DFT results

compound	space group	case	method	computed G₀W₀ quasiparticle band gap [eV]	measured
orthorhombic WBa2O5	Pnma	atoms: as cut	G₀W₀@r2SCAN	4.70	band gap 3.9 eV (powder, UV-vis diffuse reflectance)